CdAlInGeSbAs3 [P1]
functional: DFT (LDA)
volume per atom: 26 Å³ per atom

ZrVB4 [Immm]
functional: r²SCAN+SOC
volume per atom: 9 Å³ per atom

AlB$_5$N$_6$ [P3m1]
functional: DFT-PBEsol
volume per atom: 7 Å³ per atom

CdI2-type HfS$_2$, at 4 GPa
functional: rVV10
volume per atom: 21 Å³ per atom

Hg$_2$CdMgSe$_4$ [P3m1]
functional: DFT-r2SCAN
volume per atom: 29 Å³ per atom

PdIrTa$_6$ [I4/mmm]
functional: DFT-PBEsol
volume per atom: 17 Å³ per atom

InYAgNaI$_6$ [R3]
functional: PET-MAD-S 1.6 (machine-learned potential)
volume per atom: 39 Å³ per atom

MgSr$_4$O$_5$ [I4/mmm]
functional: DFT-PBEsol
volume per atom: 16 Å³ per atom

Bi$_2$Se$_3$ [R$\bar{3}$c]
functional: DFT (LDA)
volume per atom: 31 Å³ per atom
measured: Bi2Se3 (R-3m): volume 28.38 Å³/atom (diffraction)

MoZn$_2$O$_5$ [C2], at 6 GPa
functional: DFT-PBEsol
volume per atom: 12 Å³ per atom

ordered Sn$_{0.125}$Si$_{0.875}$ [P$\bar{4}$m2]
functional: DFT-r2SCAN
volume per atom: 22 Å³ per atom

ordered Al$_{1.5}$Ga$_{0.5}$O$_3$ [Pc], +1% uniaxial strain along [010]
functional: DFT-PBEsol
volume per atom: 9 Å³ per atom